natrotantite (Na2Ta4O11), Ag at the Na position (Ag_Na), sublattice concentration 1/4 by r²SCAN -> substitution energy 3.41 eV
CoCu2(0001) in #164, t_film = 12.7 Å by WC -> magnetic moment 0.53 μB per atom
cobalt aluminate in #227, neutral Al on the Co site (Al_Co), 56-atom simulation cell by r²SCAN (remark: doubtful: the moment doesn't fit the electron count, so bands are partly filled on this k-mesh) -> theoretical widest gap near the Fermi level 2.158 eV, theoretical gap between filled and empty levels 0.000 eV; vs experiment: CoAl2O4 (Fd-3m): band gap 3.9 eV (powder, nanostructure, diffuse reflectance)
K2ClBr in #166 by MACE-MPA-0+D3(BJ) (machine-learned potential) -> volume 33.1 Å³ per atom
Al2AsP in P-4m2 by PBE -> highest zone-centre vibration of the computed cell 402.8 cm⁻¹, energy of mixing from AlP and AlAs in the F-43m structure 8.086 meV/atom
MnFeCo3Ni3 in #99 by PBEsol -> density of states within about 0.4 eV of the Fermi level 1.191 states/eV per atom, spin polarisation near the Fermi level -5.17 %, largest spin moment on one atom 2.641 μB
diniobium carbide, film with its surfaces parallel to the (10-10) planes, around 11 angstroms thick, outermost niobium swapped out for tantalum by LDA -> density of states within about 0.2 eV of the Fermi level 0.784 states/eV per atom
Ga4AlP5(100) in #44, t_film = 7.8 Å by PBEsol (remark: doubtful: it includes the strain energy of another functional's geometry) -> surface energy 0.90 J/m²
NbMoGe2Si2 in Pm by AM05 (remark: doubtful: it includes the strain energy of another functional's geometry) -> formation energy -0.40 eV per atom
zinc-blende tin carbide(110) in #216, 5.4 Å film with H-terminated surfaces by PBEsol -> ionization energy 4.66 eV
MnP-type palladium monogermanide(010) in #62, t_film = 5.3 Å by PBEsol -> surface energy 1.31 J/m²
HfTiGe2Si2(110) in #22, t_film = 6.5 Å by PBE -> mean distance to the nearest neighbour 2.528 Å, distance between the film's outermost nuclei 6.215 Å, shortest distance between two atoms 2.441 Å
La2Ag4MgIn in #123 by r²SCAN -> density of states within about 0.4 eV of the Fermi level 0.585 states/eV per atom, energy of mixing from LaAg2In and LaAg2Mg in the Fm-3m structure 4.560 meV/atom
GeSeS in I212121 by PBEsol -> electron effective mass 0.51 electron masses
SO6I2 in C2/c, sheet, 1 layer by PBEsol (remark: doubtful: it includes the strain energy of another functional's geometry) -> formation energy -0.84 eV per atom
mercury telluride(110) in #216, t_film = 11.7 Å by HSE06 -> theoretical smallest direct gap 0.903 eV; vs experiment: bulk HgTe (F-43m): band gap 0.0 eV (300 K)
Ba3CaH8 in #221, neutral H vacancy (V_H), 48-atom host supercell, chemical potentials taken from the elemental phases by SevenNet-0 (machine-learned potential) -> formation energy 0.17 eV
geikielite (magnesium titanate), (0001) facet, t_film = 14.0 Å by PBE -> ionization energy 4.29 eV
TiTaSi4 in F222, Ni substituting for Si (14-fold site), 1 in 24 by r²SCAN -> lattice constant a 4.805 Å, lattice constant b 8.258 Å, lattice constant c 8.585 Å, mean distance from the doped site to its 14 nearest neighbours 2.789 Å, change in volume per atom -0.051 %
3R-molybdenum disulphide in #160 by GLLB-SC -> theoretical smallest direct gap 2.022 eV
Mg3ZnO4 in R-3m by LDA -> theoretical widest gap near the Fermi level 2.905 eV, theoretical gap between filled and empty levels 2.905 eV
InGaAsSb in #156, Sn at the Sb position (Sn_Sb), sublattice concentration 1/9 by PBE -> substitution energy 0.73 eV
chalcopyrite silver aluminium selenide(110) in #122, t_film = 4.2 Å by PBEsol -> surface energy 0.34 J/m²
Mg2SSe(11-20) in #166, t_film = 9.4 Å by PBEsol -> electron affinity 3.83 eV
YAgF4 in R-3m, Pb substituting for Y, 1 in 4 by PBE -> lattice constant a 3.993 Å, lattice constant c 19.82 Å, mean distance from the doped site to its 8 nearest neighbours 2.517 Å, change in volume per atom -0.349 %
ruthenium(111) in #225, t_film = 10.9 Å by CHGNet 0.3.0 (machine-learned potential) -> surface energy 1.64 J/m²
Fe2NiSe3 in P21/m by rev-vdW-DF2 (remark: doubtful) -> volume 18.0 Å³ per atom
ScCuO2 in C2/m by r²SCAN -> volume 12.7 Å³ per atom; vs experiment: ScCuO2 (P63/mmc): volume 12.78 Å³/atom (200 K, diffraction)
MgZn4O5 in #82, neutral Mg on the Zn site (Mg_Zn), 30-atom host supercell, chemical potentials taken from the elemental phases by PBEsol -> formation energy -2.42 eV
CoGa2(001) in #123, t_film = 17.1 Å by PBE -> work function 4.14 eV
YScCo4B4 in #123, neutral Y on the Co site (Y_Co), 40-atom simulation cell by RPBE -> density of states within about 0.4 eV of the Fermi level 0.539 states/eV per atom
Al7GaTe2Se2S4, two-dimensional (2D) nanosheet by PBEsol -> theoretical band gap 1.42 eV